First-principles data

| Formula | Symmetry | System | Method | Result | lab value |
|---|---|---|---|---|---|
| CdMgCa2Sr2P4 | Cm, #8 | +1% strain applied along the [100] axis | GW (G₀W₀@HSE06) | theoretical direct band gap 2.294 eV | - |
| Nb2O5 | C2/m, #12 | under +2.25% shear between [100] and [010] | DFT-HSE06 | theoretical direct band gap 4.282 eV; directional harmonic mean hole mass ⟨1/mh*⟩⁻¹ 1.181 mₑ; elastic strain energy 1.066 meV atom⁻¹; shear stress τ 0.862 GPa | unstrained Nb2O5 (orthorhombic, Pbam): band gap 3.5 eV |
| LiZn2SbSe4 | I-42m | - | r2SCANh | theoretical direct band gap 1.955 eV | - |
| Al2Mg2Se5 | P-3m1, #164 | under +4.5% shear between [1-100] and [0001] | r2SCAN+D3(BJ) | theoretical direct band gap 1.870 eV | - |
| C10H10Cl2ZnN6O2 | P-1, #2 | in the unit cell of C10H10Cl2HgN6O2 | r2SCAN+D3(BJ)-ATM | theoretical direct band gap 2.765 eV | - |
| α-AlH3 | - | - | GW (G₀W₀@PBEsol) | theoretical direct band gap 4.617 eV | optical gap 3.72 eV (powder, UV-vis diffuse reflectance absorption edge) |
| BiMgKI6 | P312, #149 | +1.5% biaxial strain in (0001), no Poisson relaxation | DFT-HSE06 | theoretical direct band gap 3.631 eV; directional harmonic mean hole mass ⟨1/mh*⟩⁻¹ 3.034 mₑ; elastic strain energy 2.093 meV atom⁻¹; average in-plane stress (tensile positive) 0.491 GPa | - |
| SnSe | I4/mmm, #139 | in the unit cell of PbSe | DFT-HSE06 | theoretical direct band gap 1.333 eV; optical transition energy (median) 2.776 eV | unstrained SnSe (orthorhombic, Pnma): smallest direct gap 1.2 eV (300 K) |
| vacancy-ordered double perovskite Rb2SeBr6 | - | ε = +2.4% along [111], all other strain components zero | TASK | theoretical direct band gap 2.866 eV | - |
| PbSnGe4Si10 | Amm2, #38 | under biaxial strain of +1.5% in the (010) plane | evGW@r2SCAN | theoretical direct band gap 0.814 eV | - |
| C8H6S2 | P21/c, #14 | - | r2SCAN+D3(BJ)-ATM | theoretical direct band gap 2.808 eV | - |
| BiAuS | P1, #1 | - | DFT-r2SCAN | theoretical direct band gap 0.472 eV | - |
| K2PbCd2Te4 | C2/m | +1% uniaxial strain along [100] | DFT-HSE06 | theoretical direct band gap 1.935 eV; elastic strain energy 0.333 meV atom⁻¹; tension-positive uniaxial stress 0.358 GPa | - |
| tetradymite Bi2STe2 | - | - | DFT-HSE06 | theoretical direct band gap 0.753 eV | band gap 0.22 eV (polycrystal, from the Seebeck coefficient against temperature) |
| C3H6Cl6Si3 | P-1, #2 | at 0.5 GPa | rVV10 | theoretical direct band gap 5.127 eV | - |
| hexagonal SrNiO3 | P63/mmc | +3% uniaxial strain along [1-100] | DFT-PBEsol | theoretical direct band gap 1.264 eV | - |
| CuLiPb2S2F2 | P-4m2, #115 | - | PBE0-1/3 | theoretical direct band gap 3.252 eV | - |
| SrNa2O2 | P-3m1, #164 | - | DFT-HSE06 | theoretical direct band gap 4.239 eV | - |
| Sb4Ta2O11 | P-1, #2 | under biaxial strain of -1.5% in the (001) plane | SCAN | theoretical direct band gap 2.954 eV | - |
| La2NaO3H | Immm, #71 | - | TASK | theoretical direct band gap 3.932 eV | - |
| Mg3S2Te | P-3m1 | -1% uniaxial strain along [11-20] | PBE0 | theoretical direct band gap 2.396 eV | - |
| HfMg2O4 | C2/m, #12 | - | DFT-HSE06 | theoretical direct band gap 5.549 eV; directional harmonic mean hole mass ⟨1/mh*⟩⁻¹ 0.897 mₑ; optical transition energy (median) 11.56 eV | - |
| ZnMg2BN3 | P63/mmc, #194 | - | DD-PBE0 | theoretical direct band gap 2.416 eV | - |
| AlGa2In3P6 | Pm, #6 | - | HSE06@PBE | theoretical direct band gap 1.896 eV | - |